rhombohedral GdScO₂ (#166) was studied in SevenNet-l3i5 (machine-learned potential), where its elastic modulus C44 equals 27.71 GPa, its Poisson's ratio νH in the Hill approximation equals 0.320, its vL (polycrystal) equals 5.035 km/s, its vt (polycrystal) equals 2.593 km/s and its θD from the mean sound velocity equals 330.9 K.
tetragonal ScAuAg (#107) (+2% uniaxial deformation along [110], cell otherwise fixed) was studied in GGA-PBEsol, where its lowest ω_opt(Γ) (< 0 if imaginary) equals 101.4 cm⁻¹.
NaCl-type CdS (ε_[001] = +4.5%, uniaxial) was studied in PET-OMAD-S (machine-learned potential) (remark: without LO-TO splitting), where its highest optical phonon frequency at Γ equals 169 cm⁻¹. When CdS (F-43m) is measured, the highest zone-centre phonon is 246 cm⁻¹ (film, 4.1 nm, 100 K, in situ resonant Raman).
SrZrAs2O8 (C2/m) (at 8 GPa) was studied in BEEF-vdW, where its calculated lowest direct bandgap equals 3.539 eV.